| crystal | symmetry | system | functional | remark | result | experimental value |
|---|---|---|---|---|---|---|
| LaCo4In4 | P63/mmc | - | DFT-PBE | - | volume per atom 18.6 A^3/atom | - |
| B2CoCr | No. 31 | - | DFT-PBEsol | - | volume per atom 7.9 A^3/atom | - |
| La2Pb | No. 194 | - | DFT-r2SCAN | - | mean density of states in a window of roughly ±0.2 eV centred on EF 1.627 states/eV per atom | - |
| WMoN2 | P63/mmc | -0.8% biaxial strain in the (0001) plane | DFT-PBEsol | - | mean density of states in a window of roughly ±0.2 eV centred on EF 0.339 states/eV per atom; strain-induced change in total energy 3.111 meV per atom; average in-plane stress (tensile positive) -6.403 GPa | - |
| rocksalt AgBr | - | - | DFT-r2SCAN | - | me* 0.22 m_e | electron mass 0.289 m_e (polaron mass, low temperature, cyclotron resonance) |
| STe2Zn3 | No. 156 | - | DFT-PBE | - | Debye temperature from elastic wave velocities 241.3 K | - |
| Bi2Br2HfZr | - | two-dimensional crystal, in-plane strain: +1%, biaxial | DFT (LDA) | - | electron work function 4.48 eV | - |
| Mo3ReS8 | No. 44 | - | PBE+D3(BJ) | - | mean density of states in a window of roughly ±0.4 eV centred on EF 0.241 states/eV per atom | - |
| Co3Fe2Ni3 | No. 115 | - | EAM (force field) | - | GH 60.30 GPa; Hill-averaged Young's modulus 160.7 GPa; c11 193.3 GPa; c12 143.7 GPa; c13 143.1 GPa; c33 192.9 GPa | - |
| AuCdSn2 | No. 187 | P-6m2 ordered phase, 25% dissimilar pairs | PET-OMAD-S (machine-learned potential) | - | E_form -0.06 eV atom⁻¹ | - |
| rock-salt ScP | Fm-3m | - | DFT-PBEsol | - | volume per atom 18.1 A^3/atom | volume 18.74 Å³/atom (diffraction) |
| NTi | - | -2% axial strain in the [001] direction | DFT-PBEsol | - | DOS at the Fermi level 0.395 states/eV per atom; ⟨vF⟩ 7.432 10⁵ m/s; strain-induced change in total energy 7.867 meV per atom; uniaxial stress (tension positive) -13.86 GPa | - |
| Ga7InP8 | No. 156 | - | GFN1-xTB (tight binding) | - | volume per atom 22.8 A^3/atom | - |
| KO6ScZr2 | No. 25 | - | LAK | doubtful | reciprocal of the direction-averaged inverse hole effective mass 2.311 m_e | - |
| CdNiPb8 | No. 21 | - | DFT-PBEsol | - | volume per atom 27.7 A^3/atom | - |
| CuLiO | No. 139 | - | DFT-PBE | - | E_form -1.20 eV atom⁻¹ | formation enthalpy -391.1 kJ/mol (powder, 298 K, HCl solution calorimetry at room temperature) |
| PbSnAs2 | R3m | - | DFT (LDA) | - | volume per atom 24.3 A^3/atom | - |
| C2SiTi | No. 160 | - | PET-OMat-S (machine-learned potential) | - | c44 30.11 GPa; polycrystalline Poisson's ratio ν (Hill average) 0.329; longitudinal wave velocity of the polycrystalline aggregate 8.659 km s⁻¹; polycrystalline shear wave velocity 4.376 km s⁻¹; Debye temperature from elastic wave velocities 639.2 K | - |
| Ca2TiGeN4 | I-4 | -3% biaxial strain in the (001) plane, other dimensions held | DFT-PBEsol | - | average in-plane stress (tensile positive) -11.85 GPa | - |
| CdTe2Zn | No. 156 | - | PBE0 | - | theoretical electronic band gap 2.19 eV | - |
| Sr2HfGeO6 | Fm-3m | - | MACE-MPA-0 (machine-learned potential) | - | GH 100.0 GPa; Hill-averaged Young's modulus 249.7 GPa; c11 297.7 GPa; c12 99.04 GPa; c44 100.4 GPa; polycrystalline Poisson's ratio ν (Hill average) 0.248 | - |
| F8PbSn | - | two-dimensional crystal | DFT-r2SCAN | - | ionization potential 10.86 eV | - |
| vacancy-ordered double perovskite Cl6Cs2Sn | No. 225 | at the lattice parameters of Tl2SnCl6 | DFT-PBEsol | doubtful | reciprocal of the direction-averaged inverse hole effective mass 1.204 m_e | - |
| zincblende BeS | - | - | DFT-PBE | - | theoretical electronic band gap 3.15 eV | band gap 5.5 eV |